VPtGe [P21/m] was studied in HSE06 hybrid DFT (remark: without LO-TO splitting), where its top optical phonon equals 331 cm⁻¹.
D03 Fe3Si (uniaxial [111] strain of -4.5%, laterally clamped) was studied in DFT (PBEsol), where its mean distance to the nearest neighbour equals 2.284 Å, its shortest distance from Si to its first shell of neighbours equals 2.281 Å and its longest distance from Si to its first shell of neighbours equals 2.384 Å.
Within SOGGA, HfMoWN3 [Imm2] (P = 7.5 GPa) is found to have a density of states within about 0.2 eV of the Fermi level of 0.514 states/eV per atom.
Within DFT (PBEsol), MnFe6Co [P4/mmm] (+0.75% uniaxial strain parallel to [001]) is found to have a volume of 11 Å³ per atom.
CuScSeTe [R3m] (-1.5% uniaxial strain parallel to [11-20]) was studied in B3PW91, where its calculated band gap equals 1.0 eV.
ICl3 [P-1] was studied in r²SCAN+D3(BJ) (remark: doubtful), where its mean electron mass equals 0.61 electron masses.
Pb3GeSn2 [P3m1] was studied in vdW-DF2, where its density of states within about 0.4 eV of the Fermi level equals 0.293 states/eV per atom.
Co3NiCu2 [P4mm] (biaxially strained by +0.5% in the (001) plane) was studied in DFT-LDA, where its net moment equals 0.9 μB per atom.
Within MACE-MPA-0 (machine-learned potential), FeCo3Au3 [Cm] is found to have a bulk modulus of 140 GPa.
Within PBEsol+DMFT, CuO2F [C2221] (biaxially strained by -2% in the (001) plane) is found to have a largest lasting moment of a d shell in the paramagnet of 0.108 μB, a largest instantaneous moment of a d shell of 0.919 μB and a mass enhancement of the quasiparticles of 1.462.
AuInGeS4 [I-4] (lattice fixed to that of AgInGeS4) was studied in HSE06 hybrid DFT, where its calculated smallest direct gap equals 2.135 eV.
Within rigid-ion Morse (force field), BaSrSc4O8 [P-31m] is found to have an elastic constant C44 of 24.66 GPa and a Poisson's ratio (Hill average) of 0.390.
Within mBJ, CsSbN2 [Fd-3m] is found to have a median energy of the optical transitions of 7.164 eV.
Experiment gives Co0.75Mn0.25 (alloy, Fm-3m) an ordered moment of 0.6 μB (for Co, average moment). Within optB86b-vdW, MnCo3 [R-3m] is found to have a density of states within about 0.4 eV of the Fermi level of 1.859 states/eV per atom, a spin polarisation near the Fermi level of -12.57 % and a largest spin moment on one atom of 2.587 μB.
PdAgF4 [C2/m] was studied in r2SCAN meta-GGA, where its volume equals 15 Å³ per atom.
Within vdW-DF2, La3Li2Sn2 [Immm] (-2.4% biaxial strain in the (001) plane) is found to have a calculated band gap of 0.0 eV.
Within rev-vdW-DF2, δ-WN [P-6m2] ([0001], [1-100] shear strain component = +6.75%) is found to have a density of states within about 0.2 eV of the Fermi level of 0.545 states/eV per atom, a mean Fermi velocity of 6.373 10⁵ m/s, an energy relative to the unstrained cell of 15.77 meV/atom and a shear stress of 6.982 GPa.
Within PET-OMat-S (machine-learned potential), Cu4SnSiS6 [Cm] is found to have a volume of 19 Å³ per atom.
Within BEEF-vdW, HfNiSi3 [Cmmm] is found to have an energy of formation of -0.5 eV per atom.
Within MACE-MPA-0 (machine-learned potential), SnMg4O5 [I4/mmm] is found to have an energy of formation of -2.2 eV per atom.
Within LDA (VWN), RhNiCu2Al4 [Imma] (remark: doubtful: it includes the strain energy of another functional's geometry) is found to have an energy relative to the Amm2 order of -0.179 meV/atom.
SrIn2SnO6 [R-3] (under biaxial strain of +1% in the (0001) plane, other dimensions fixed) was studied in DFT (PBEsol), where its calculated smallest direct gap equals 2.287 eV.
Within r2SCAN meta-GGA, TiNi2Ga [P4/mmm] (+1.6% biaxial strain in the (001) plane, other dimensions held) is found to have a density of states within about 0.2 eV of the Fermi level of 0.759 states/eV per atom, a mean Fermi velocity of 2.687 10⁵ m/s, an energy relative to the unstrained cell of 7.243 meV/atom and a mean in-plane stress, positive in tension of 5.505 GPa.
LaPdAs [I41md] was studied in MACE-MPA-0 (machine-learned potential), where its energy of formation equals -1.2 eV per atom.